Crystal	Symmetry	experiment	Functional	Result
Ca2 Cl5 Tl1	Cmcm, No. 63	-	HSE06	computed band gap 5.41 eV
Fe8TaO4(PO4)7	P1	-	r²SCAN+U	shear modulus μ 11 GPa; elastic modulus 20 GPa
B1 Li1 S2	I-42d, No. 122	-	GLLB-SC	computed bandgap E_g from the GLLB-SC potential 4.09 eV
Li2 O6 Te1 Zr1	R3, No. 146	band gap = 4.06 eV	HSE06	computed band gap 4.92 eV